When Ca2NiLi3Ga4 [P-4m2] is calculated with DFT (PBEsol), the N(E) within ~0.2 eV of EF is 0.564 states/eV per atom.

When Ti4CoCu3 [Pmm2] is calculated with r2SCAN meta-GGA, the N(E) within ~0.2 eV of EF is 0.742 states/eV per atom.

When Zr2WAu [No. 123] is calculated with vdW-DF3-opt2, the N(E) within ~0.2 eV of EF is 0.773 states/eV per atom and the mean Fermi velocity ⟨vF⟩ is 4.177 10⁵ m/s.

When Al3Cu4 [I4/mmm] (-0.5% uniaxial strain along [001]) is calculated with r2SCAN meta-GGA, the N(E) within ~0.2 eV of EF is 0.183 states/eV per atom, the strain energy is 0.142 meV/atom and the uniaxial stress (tension positive) is -0.630 GPa.

We ran HSEsol on ScSb [No. 221] and found that its N(E) within ~0.2 eV of EF is 0.478 states/eV per atom.

We ran WC on Ti5MnRh4 [No. 123] and found that its N(E) within ~0.2 eV of EF is 0.759 states/eV per atom.

We ran rev-vdW-DF2 on CdV2S6 [No. 12] (cell parameters taken from MnV2S6) (remark: doubtful) and found that its N(E) within ~0.2 eV of EF is 0.436 states/eV per atom.

When VSnPtTe6 [No. 8] is calculated with r2SCAN meta-GGA, the N(E) within ~0.2 eV of EF is 0.398 states/eV per atom, the degree of spin polarisation around EF is 20.15 % and the maximum spin magnetic moment on a single atom is 1.926 μB.

When In7Te [No. 225] (uniaxially strained by +1.6% along [111]) is calculated with r²SCAN+SOC (remark: doubtful: the k-mesh, or the interpolation on it, may be too coarse), the N(E) within ~0.2 eV of EF is 0.360 states/eV per atom.

We ran DFT-LDA on SnCd2S2Se [No. 107] ((110) biaxial strain, ε = +1.5%) and found that its N(E) within ~0.2 eV of EF is 0.180 states/eV per atom.

When VCr7 [No. 139] (under an applied pressure of 4 GPa) is calculated with MN15-L, the N(E) within ~0.2 eV of EF is 0.531 states/eV per atom.

When Mg4AuCu2Al [No. 12] (shear strain of +0.75% between the [100] and [010] directions) is calculated with MS-B86bl, the N(E) within ~0.2 eV of EF is 0.277 states/eV per atom.

We ran mBEEF on B2 VRu (uniaxially strained by +1.2% along [111]) and found that its N(E) within ~0.2 eV of EF is 1.574 states/eV per atom, its mean Fermi velocity ⟨vF⟩ is 3.251 10⁵ m/s, its strain energy is 1.505 meV/atom and its uniaxial stress (tension positive) is 2.893 GPa.

We ran r2SCAN meta-GGA on RaSr2RhO5 [No. 71] (remark: doubtful: the average over energy may be far from the value at the Fermi level itself, and can even change the other way) and found that its N(E) within ~0.2 eV of EF is 0.486 states/eV per atom.

When CoCuSn2 [No. 164] is calculated with vdW-DF, the N(E) within ~0.2 eV of EF is 0.765 states/eV per atom and the mean Fermi velocity ⟨vF⟩ is 4.806 10⁵ m/s.

We ran OFR2 on Co2NiSi2 [No. 156] and found that its N(E) within ~0.2 eV of EF is 0.757 states/eV per atom, its degree of spin polarisation around EF is -40.57 % and its maximum spin magnetic moment on a single atom is 1.650 μB.

We ran MS1 on Pd4Si [No. 129] (shear strain of +2.4% between the [100] and [001] directions) and found that its N(E) within ~0.2 eV of EF is 0.390 states/eV per atom.

When Au5Sn [P2/m] is calculated with r2SCAN meta-GGA, the N(E) within ~0.2 eV of EF is 0.307 states/eV per atom, the shear modulus (VRH average) is 12.75 GPa, the modulus of elasticity (Hill average) is 37.00 GPa, the ν (Hill average) is 0.451, the polycrystalline P-wave velocity is 2.944 km s⁻¹ and the transverse elastic wave velocity in the polycrystal is 0.877 km s⁻¹. Experiment gives Au5Sn (R3) a Young's modulus of 62 GPa (resonance). Experiment gives Au5Sn (R32) a Poisson's ratio of 0.4 (resonance).

We ran r²SCAN+D3(BJ) on Nb2ZrSeTe5 [No. 156] ((0001) biaxial strain, ε = -2.4%) and found that its N(E) within ~0.2 eV of EF is 0.618 states/eV per atom, its strain energy is 11.67 meV/atom and its average in-plane stress (σxx + σyy)/2 (tensile > 0) is -2.891 GPa.

We ran HSE06 hybrid DFT on Sr2IrAl2 [No. 12] and found that its N(E) within ~0.2 eV of EF is 0.500 states/eV per atom.

When TiTaNiCu2 [No. 129] ((110) biaxial strain, ε = -1.2%) is calculated with r²SCAN+rVV10, the N(E) within ~0.2 eV of EF is 0.471 states/eV per atom.

We ran r2SCAN meta-GGA on LaGa [No. 221] and found that its N(E) within ~0.2 eV of EF is 0.474 states/eV per atom and its mean Fermi velocity ⟨vF⟩ is 4.459 10⁵ m/s.

We ran DFT (PBEsol) on β-WB [Cmcm] (+1.6% uniaxial strain along [010]) and found that its N(E) within ~0.2 eV of EF is 0.415 states/eV per atom, its mean Fermi velocity ⟨vF⟩ is 6.545 10⁵ m/s, its strain energy is 2.804 meV/atom and its uniaxial stress (tension positive) is 5.135 GPa.

When GeCrF6 [R-3] is calculated with r2SCAN meta-GGA, the N(E) within ~0.2 eV of EF is 0.311 states/eV per atom, the degree of spin polarisation around EF is 100 % and the maximum spin magnetic moment on a single atom is 3.630 μB.

When IrB2 [No. 59] (under an applied pressure of 15 GPa) is calculated with r2SCAN meta-GGA, the N(E) within ~0.2 eV of EF is 0.250 states/eV per atom.

When Pd3InSn2 [P-6m2] (at 3 GPa) is calculated with DFT (PBEsol), the N(E) within ~0.2 eV of EF is 0.476 states/eV per atom.

We ran sX-LDA on IrGe2 [Fm-3m] and found that its N(E) within ~0.2 eV of EF is 0.345 states/eV per atom and its mean Fermi velocity ⟨vF⟩ is 9.012 10⁵ m/s.

We ran TM on NiAuSb4 [No. 123] and found that its N(E) within ~0.2 eV of EF is 0.404 states/eV per atom.

We ran DFT (PBEsol) on PdNi2Cu2In [No. 156] and found that its N(E) within ~0.2 eV of EF is 0.589 states/eV per atom.

When RuPd2NiSi4 [Pm] (+1% uniaxial strain along [010], other dimensions held) is calculated with HSE06 hybrid DFT, the N(E) within ~0.2 eV of EF is 0.146 states/eV per atom.

We ran revTPSS on TaGe2 [No. 12] and found that its N(E) within ~0.2 eV of EF is 0.543 states/eV per atom.

We ran vdW-DF-C09 on PbSn2ZnTe4 [No. 10] and found that its N(E) within ~0.2 eV of EF is 0.173 states/eV per atom.